Computed values

orthorhombic LaAuS2 (lanthanum gold sulfide) (Pmma) by r2SCAN meta-GGA (remark: doubtful: the gap is so narrow that the bands may be inverted) → conduction-band effective mass 0.50 m₀
rhombohedral La8 Sb3 Sn1 Te4 (R-3m) by DFT-LDA → density of states within about 0.4 eV of the Fermi energy 0.378 states/eV per atom
tetragonal SrTiO3 (I4/mcm), Ba substituting for Sr, 1 in 8 by DD-r²SCANH → theoretical largest energy gap near the Fermi level 3.802 eV, theoretical energy of the lowest unoccupied state relative to the highest occupied state 3.802 eV; vs observed: undoped SrTiO3 (perovskite, I4/mcm): band gap = 3.26 eV (single crystal, 3 K, optical absorption)
orthorhombic Mg3Zn2 intermetallic (Immm), (100) surface plane, 8.8 Å thick layer by HSE06 hybrid DFT → theoretical band gap 0.0 eV
zircon-type ScVO4, niobium substitutional on vanadium, 1/6 substitution by r2SCAN meta-GGA (remark: doubtful) → ΔE_sub -0.1 eV
orthorhombic Cr3Au5 intermetallic (Cmmm) by r2SCAN meta-GGA (remark: not the ground state) → polycrystalline longitudinal elastic wave velocity vl 3.437 km/s, aggregate shear-wave velocity VS 1.484 km/s, Debye temperature (elastic) 193.8 K
BeZnCd4Te6 (Cm) by HSE06 hybrid DFT → conduction-band effective mass 0.12 m₀
cubic Laves phase LaAl2 (Fd-3m), germanium substitutional on aluminum, 1/16 substitution by HSE03 → density of states within about 0.4 eV of the Fermi energy 0.477 states/eV per atom